DFT results

When ordered HfS₀.₅SeTe₀.₅ in P3m1, no. 156 is calculated with rVV10, the lowest ω_opt(Γ) (< 0 if imaginary) is 20.80 1/cm.
We ran LDA on cubic NiIrSr₂O₆ and found that its total magnetic moment per atom is 0.5 Bohr magnetons per atom.
When AlGaInBP₄ in I-4, no. 82 is calculated with r2SCAN, the atomic volume is 19 Å^3/atom.
We ran PET-OMAD-S (machine-learned potential) on WGeSi in I4mm, no. 107 and found that its C44 is 151.7 GPa, its Hill-averaged Poisson ratio is 0.195, its longitudinal acoustic velocity (polycrystalline average) is 6.020 km/s, its transverse elastic wave velocity in the polycrystal is 3.706 km/s and its elastic Debye temperature θD is 503.4 K.
We ran SOGGA on Mg2WCu3 in P4/mmm and found that its lowest ω_opt(Γ) (< 0 if imaginary) is 87.52 1/cm.
We ran r2SCAN on IrLi₂Sb in F-43m, no. 216 and found that its EPC constant λ is 0.669 and its conduction-electron mean free path at 300 K is 5.636 nm.
We ran LDA on BeMgGe₂P₄ in I-4, no. 82 (remark: doubtful: it includes the strain energy of another functional's geometry) and found that its formation enthalpy is -0.3 eV atom⁻¹.
We ran PBEsol on Mo₅Sc in C2/m, no. 12 (at 3 gigapascals) and found that its lowest ω_opt(Γ) (< 0 if imaginary) is 151.4 1/cm.
When V₂Na₂MgBaO₈ in P-3, no. 147 is calculated with HSE06, the computed direct gap Eg,dir is 5.725 eV.
We ran r2SCAN+rVV10 on Cd₂CuAs₂O₈ in P-1, no. 2 (remark: doubtful) and found that its directionally averaged hole effective mass (harmonic mean) is 2.853 m_e.
When ordered GaP₀.₅As₀.₅ in P3m1, no. 156 (+0.5% (0001) biaxial strain) is calculated with r2SCANh, the computed bandgap energy is 1.7 eV. When unstrained GaP0.5As0.5 (alloy, F-43m) is measured, the band gap is 2.0 eV (300 K).
We ran optPBE-vdW on PbCuPtMg in F-43m, no. 216 and found that its electronic density of states near the Fermi level (within about 0.2 eV) is 0.266 states/eV per atom, its avg. Fermi velocity vF is 8.050 10⁵ m/s, its C11 is 79.45 GPa, its C12 is 82.37 GPa and its C44 is 20.45 GPa.
We ran LDA on AuZnCa₂N in P4/mmm, no. 123 and found that its formation enthalpy is -0.7 eV atom⁻¹.
We ran PBEsol on Ir₆WZr in P-6m2, no. 187 (keeping the TaWIr₆ lattice) and found that its intrinsic resistivity at 300 K is 10 μΩ-cm.
When LiYSSe in R3m is calculated with r2SCAN, the conduction-band effective mass is 0.47 m_e.
When Sc₂InN₃ in I-4m2, no. 119 is calculated with PBEsol, the atomic volume is 15 Å^3/atom.